Computed values

At the HISS level, monoclinic La₃Y₃InGa₂Ge₃ [C2] ((001) biaxial strain, ε = -3%) shows a density of electronic states g(E) within roughly 0.4 eV on either side of the Fermi level of 0.519 states/eV per atom, a strain energy per atom of 24.96 meV/atom and an average in-plane normal stress (+ tensile, − compressive) of -5.410 GPa. At the BLYP level, hexagonal TaMoRu₃Pt₃ [P6̄m2] shows a density of electronic states g(E) within roughly 0.2 eV on either side of the Fermi level of 0.618 states/eV per atom. According to PET-OMAD-S (machine-learned potential), tetragonal NbRhAl₂ [P4/mmm] (remark: without LO-TO splitting) has a highest-frequency Γ mode without LO–TO splitting of 370 cm^-1. According to rMS-RPBEl, BeGeN2 [I-42d] has a conduction-band effective mass of 0.37 mₑ. According to PBEsol, cubic BaSrCrTaO₆ [F4̄3m] (remark: not the ground state) has a B0 of 180 GPa. At the HSE06 level, orthorhombic Cu₂TiTe₃ [Imm2] shows a volume per atom of 28 Å3/atom. In the lab, Cu2TiTe3 (C2/m) shows a volume of 22.98 Å³/atom (diffraction). According to HSE06+D3, rhombohedral F (fluorine) [R3̄m] (at p = 3 GPa) has a computed smallest valence-to-conduction band gap at the same k-point of 5.660 eV. According to SevenNet-l3i5 (machine-learned potential), tetragonal BaYF₅ [P4/mmm] has a volume per atom of 15 Å3/atom.